Compound; Symmetry; Method; Atomic volume [Å^3/atom]; measured
CaAuAs; P63/mmc; r2SCAN+rVV10; 22.0; -
Sr2CaBr6; Pnma; r2SCAN+rVV10; 32.7; -
AgBiTe2; P3m1; r2SCAN+rVV10; 32.4; AgBiTe2 (P-3m1): volume 29.89 Å³/atom (diffraction)
H2TeO4; P21; r2SCAN+rVV10; 9.2; -